Calculated properties

Compound; Space group; System; Functional; Remark; Result; expt.
Ge2BiGaTe5; R3m; -; LDA; -; volume 27.6 Å³/atom; -
ScLiSTe; Pmm2; -; r²SCAN; doubtful: the gap is so narrow that the bands may be inverted; mean electron mass 0.27 m_e; -
AlLiO6Ti2; Pmm2; -; PBE; -; longest distance from Ti to its first shell of neighbours 1.920 Å; -
Nb4Se8V; P63/mmc; at a pressure of 8 GPa; r²SCAN; -; net moment 0.14 μB/atom; -
SSeTe2Zn4; P3m1; -; Stillinger-Weber (force field); -; volume 24.9 Å³/atom; -
Cs4WSeO6; P3; -; LDA; -; calculated band gap 2.23 eV; -
NaAuHg; P-6m2; -; RPBE; -; lowest optical phonon at the zone centre (negative if imaginary) 18.48 cm⁻¹; -
hexagonal close-packed Ir; -; at a pressure of 20 GPa; GFN1-xTB (tight binding); -; volume 14.3 Å³/atom; Ir (Fm-3m) at ambient pressure: volume 14.15 Å³/atom (diffraction)